Simulation summary

Q: What does r²SCAN+rVV10 give for Rb₂MgThTe₄ (#10)?
A: The density of states effective mass for electrons is 1.2 m₀, the effective density of states for electrons at T = 300 K is 3.2e+19 per cm³, the energy offset of the second conduction band from the first is 0.88 eV, the hole effective mass is 0.96 m₀, the hole DOS effective mass is 1.8 m₀ and the valence-band effective DOS at 300 K is 6.2e+19 per cm³.

Task: estimate the DFT-r2SCAN result for La₆Ir₃P (#11).
Answer: 5d orbital population per La atom (occupied states) 2.1, occupied La 5d band center relative to the Fermi level -2.38 eV, 4f orbital population per La atom (occupied states) 0.2, occupied La 4f band center relative to the Fermi level -2.26 eV, 5d orbital population per Ir atom (occupied states) 8.0 and occupied Ir 5d band center relative to the Fermi level -2.71 eV

Task: estimate the DFT-r2SCAN result for Sr₃InSn₃ (#12).
Answer: stiffness coefficient c44 20.8 GPa, stiffness coefficient c55 23.1 GPa, stiffness coefficient c66 13.7 GPa, stiffness coefficient c15 -0.8 GPa, stiffness coefficient c25 2.5 GPa and stiffness coefficient c35 -0.2 GPa

Q: What does DFT-r2SCAN give for MnZr₂S₄ (#12)?
A: The 3d orbital population per Mn atom (occupied states) is 5.4, the occupied Mn 3d band center relative to the Fermi level is -3.62 eV, the 4d orbital population per Zr atom (occupied states) is 2.9, the 3p orbital population per S atom (occupied states) is 4.7 and the occupied S 3p band center relative to the Fermi level is -4.52 eV.

Q: What does DFT-r2SCAN give for EuYbSi₄N₇ (#186)?
A: The 4f orbital population per Yb atom (occupied states) is 13.2, the occupied Yb 4f band center relative to the Fermi level is -1.70 eV, the 3p orbital population per Si atom (occupied states) is 1.1, the occupied Si 3p band center relative to the Fermi level is -6.47 eV, the 2p orbital population per N atom (occupied states) is 4.4 and the occupied N 2p band center relative to the Fermi level is -4.83 eV.

Task: estimate the DFT-r2SCAN result for AuCu3-type UGe₃ (#221).
Answer: Re ε_r at 633 nm wavelength -6.0 and imaginary part of the relative permittivity at 633 nm 32

Q: What does r²SCAN+U give for SrCaMnGaO₅ (#5)?
A: The density of states effective mass for electrons is 1.6 m₀, the effective density of states for electrons at T = 300 K is 5.1e+19 per cm³, the separation between the lowest conduction band and the next one of the same spin is 2.09 eV, the ΔE from CBM to opposite-spin CBM is 0.00 eV, the hole effective mass is 3.1 m₀ and the hole DOS effective mass is 2.4 m₀.

Q: What does DFT-r2SCAN give for La₅Pd₂O₁₂ (#12)?
A: The volume dependence of the magnetic moment, ∂ln m/∂ln V is 0.21 and the hydrostatic bulk modulus is 134 GPa.

Q: What does r²SCAN+U give for Tl₂CrSnF₆ (#59)?
A: The calculated energy band gap is 1.13 eV.

Q: What does DFT-r2SCAN give for FrTlCuF₆ (#74)?
A: The formation energy from the elements is -2.20 eV atom⁻¹.

Q: What does DFT-r2SCAN give for Pd₅CuGa₆ (#65)?
A: The L* (CIELAB colour) is 81, the CIELAB a* is -1, the b* value is 8 and the CIELAB chroma is 8.

Q: What does r²SCAN shifted to the HSE06 gap give for Sr3In(BO3)3 (R-3)?
A: The real part of the refractive index at 589 nm with the electric field perpendicular to c is 1.74 and the c-axis refractive index at 589 nm is 1.76.

Q: What does r²SCAN+rVV10 give for Rb₃ScTh₂Te₆ (#12)?
A: The occupied Th 5f band center relative to the Fermi level is -2.79 eV, the 5s orbital population per Te atom (occupied states) is 1.7, the occupied Te 5s band center relative to the Fermi level is -11.83 eV, the 5p orbital population per Te atom (occupied states) is 4.7 and the occupied Te 5p band center relative to the Fermi level is -3.52 eV.

Q: What does DFT-r2SCAN give for FrBeF₃ (#62)?
A: The mean Bader basin volume V_Bader of Fr is 40.9 Å3, the mean Bader basin volume V_Bader of Be is 1.3 Å3 and the mean Bader basin volume V_Bader of F is 16.9 Å3.

Task: estimate the DFT-r2SCAN result for YPd₂Ag₃ (#191).
Answer: PDOS(E_F) of yttrium 4d orbitals per eV per atom of Y 0.66, PDOS(E_F) of palladium 4d orbitals per eV per atom of Pd 0.15 and PDOS(E_F) of silver 4d orbitals per eV per atom of Ag 0.058

Task: estimate the r²SCAN+U result for RbPuBrCl₃ (#12).
Answer: formation energy from the elements -2.30 eV atom⁻¹

Q: What does DFT-r2SCAN give for La₃Ag₂Ga₉ (#71)?
A: The plasma energy is 3.44 eV, the v_F,rms is 5.35 ×10⁵ m/s, the figure of merit ρ_0λ is 24.1 ×10⁻¹⁶ Ω m², the ħω_p,min is 3.01 eV, the largest principal plasma frequency is 3.77 eV and the product of bulk resistivity and mean free path (ρ_0λ) along the optimal axis is 21.7 ×10⁻¹⁶ Ω m².

Q: What does DFT-r2SCAN give for VAl (#65)?
A: The volume is 14.5 Å^3/atom.

Q: What does DFT-r2SCAN give for La₂Pt₆SnB (#166)?
A: The Fermi-level density of states g(E_F) in the presence of SOC is 0.49 per eV per atom.

Task: estimate the r²SCAN+rVV10 result for BaBeCl4 (P21/m).
Answer: mean Bader basin volume V_Bader of Ba 26.4 Å3, mean Bader basin volume V_Bader of Be 1.8 Å3 and mean Bader basin volume V_Bader of Cl 33.3 Å3

Q: What does DFT-r2SCAN give for niobium digermanide (#70)?
A: The mean net atomic charge of Nb from Bader analysis is 0.97 e and the mean net atomic charge of Ge from Bader analysis is -0.48 e.

Task: estimate the r²SCAN+SOC result for lanthanum oxyfluoride (#216).
Answer: valence-band spin splitting Δ_v 0.00 meV and magnitude of the conduction-band spin splitting 17 meV

Q: What does r²SCAN+rVV10 give for C₁₈H₁₄Cl₄CuN₄O₁₀ (#2)?
A: The volume is 10.4 Å^3/atom.

Q: What does DFT-r2SCAN give for Ti₄CuAlN₂ (#187)?
A: The Im ε_inter at ħω = 0.5 eV is 40, the Im ε_inter at ħω = 0.75 eV is 36, the Im ε_inter at ħω = 1 eV is 47, the Im ε_inter at ħω = 1.25 eV is 37, the Im ε_inter at ħω = 1.5 eV is 19 and the Im ε_inter at ħω = 2 eV is 16.

Task: estimate the DFT-r2SCAN result for PtScF₇ (#14).
Answer: formation energy from the elements -2.71 eV atom⁻¹

Task: estimate the DFT-r2SCAN result for Ca₂ScPt₃Si₄ (#115).
Answer: electronic DOS at the Fermi energy 0.46 per eV per atom

Task: estimate the DFT-r2SCAN result for Rb₂KNaPb₄ (#63).
Answer: zz component of the Rb electric-field-gradient tensor in its principal axis system -1.51 ×10²¹ V/m², asymmetry parameter of the electric field gradient at Rb 0.10, magnitude of the Rb quadrupole coupling constant 4.86 MHz, highest NQR transition frequency for Rb 2.44 MHz, zz component of the K electric-field-gradient tensor in its principal axis system -0.97 ×10²¹ V/m² and asymmetry parameter of the electric field gradient at K 0.76

Q: What does r²SCAN+rVV10 shifted to the HSE06 gap give for C₂₄H₃₀N₆O₆S₂ (#2)?
A: The RI (long-wavelength limit) is 1.80, the ε_∞ is 3.25, the index of refraction at 589 nm is 1.89, the Δn(λ → ∞) is 0.364, the birefringence at a wavelength of 589 nm is 0.475 and the Abbe's number is 8.5.

Task: estimate the DFT-r2SCAN result for Cu₅MgO₈ (#216).
Answer: formation energy from the elements -0.95 eV atom⁻¹

Q: What does r²SCAN+rVV10 give for CsAlThS4 (P21/m)?
A: The 3p orbital population per S atom (occupied states) is 4.7 and the S 3p-band center vs. VBM (occupied states) is -1.86 eV.

Task: estimate the r²SCAN+U result for spherocobaltite (cobalt carbonate).
Answer: B_0 134 GPa
Measurements on CoCO3 (R-3c) find a bulk modulus of 125 GPa (calcite structure, powder, 300 K, high-pressure energy-dispersive XRD).

Q: What does DFT-r2SCAN give for Eu2O2Br (C2/m)?
A: The PDOS(E_F) of europium 5d orbitals per eV per atom of Eu is 0.093, the PDOS(E_F) of europium 4f orbitals per eV per atom of Eu is 3.33, the PDOS(E_F) of oxygen 2p orbitals per eV per atom of O is 0.13 and the PDOS(E_F) of bromine 4p orbitals per eV per atom of Br is 0.031.